optB88-vdW run on TiNbSe3S3 (Pm) finished: volume = 20.1 Å³/atom
r²SCAN+rVV10 run on ZrSe2Cl2 (C2/m) finished: volume = 24.8 Å³/atom
GGA-PBEsol run on Sn5Ba (P6/mmm) finished: volume = 29.0 Å³/atom
r²SCAN+rVV10 run on In2Nb3Ti2Sc (P4/mmm) finished: volume = 19.0 Å³/atom
r²SCAN+rVV10 run on AlBeBaI7 (P1) finished: volume = 41.8 Å³/atom
r²SCAN run on TcH (R-3m) finished: volume = 8.0 Å³/atom
r²SCAN run on Ir3RuB (P3m1) finished: volume = 12.6 Å³/atom
r²SCAN run on Rh2Li3 (I4/mmm) finished: volume = 13.5 Å³/atom
r²SCAN+rVV10 run on Al2CdTe4 (I-42m) finished: volume = 32.0 Å³/atom
r²SCAN run on Co3PuB2 (P6/mmm) finished: volume = 10.8 Å³/atom
r²SCAN+rVV10 run on HgSrCl (P4/nmm) finished: volume = 27.5 Å³/atom
HSE run on Mg7H12F2 (C2/m) finished: volume = 15.3 Å³/atom
r²SCAN run on ThNa2TeO6 (R-3) finished: volume = 13.7 Å³/atom
r²SCAN+U run on NiLi2F6 (P312) finished: volume = 10.0 Å³/atom
r²SCAN+rVV10 run on BiSbSe2S (R3m) finished: volume = 27.1 Å³/atom
r²SCAN run on AlLiSi2O6 (P43) finished: volume = 13.1 Å³/atom; vs experiment: AlLiSi2O6 (C2/c): volume = 9.74 Å³/atom (diffraction)
r²SCAN run on AuRhLi2 (Pmm2), non-spin-polarized finished: volume = 14.1 Å³/atom
r²SCAN run on CsLa3Te4 (R-3m) finished: volume = 38.8 Å³/atom
r²SCAN+rVV10 run on MoO3 (Cmcm) finished: volume = 14.1 Å³/atom; vs experiment: MoO3 (Pnma): volume = 12.69 Å³/atom (diffraction)
r²SCAN run on Ni3LiO4 (I4/mmm) finished: volume = 8.6 Å³/atom
r²SCAN run on SnNi6Se2 (I4mm) finished: volume = 13.9 Å³/atom
r²SCAN run on IrPt4Al2Si (Pbam) finished: volume = 14.2 Å³/atom
r²SCAN run on Re7Sr4O28Br (P2), non-spin-polarized finished: volume = 22.0 Å³/atom
r²SCAN+rVV10 run on Sn6TaOF15 (Cc) finished: volume = 16.4 Å³/atom
GGA-PBE run on PdCaSi (Pnma) finished: volume = 19.2 Å³/atom
r²SCAN+rVV10 run on Rb6Zn2Te7 (Cmmm) finished: volume = 40.3 Å³/atom
r²SCAN+rVV10 run on cubic perovskite thallium manganese chloride finished: volume = 24.5 Å³/atom
HSE run on lithium metaborate (LiBO2) (Pmc21) finished: volume = 7.1 Å³/atom; vs experiment: LiBO2 (P21/c): volume = 9.26 Å³/atom (diffraction)
r²SCAN run on Ga2Ca5As6 (Pbam) finished: volume = 23.9 Å³/atom; vs experiment: volume = 23.90 Å³/atom (diffraction)
r²SCAN run on Sr2C2I (C2/c) finished: volume = 26.0 Å³/atom
r²SCAN run on Sn3SrBa3Si (Pmn21) finished: volume = 36.5 Å³/atom
r²SCAN run on ZnNiLi (Cmmm) finished: volume = 12.0 Å³/atom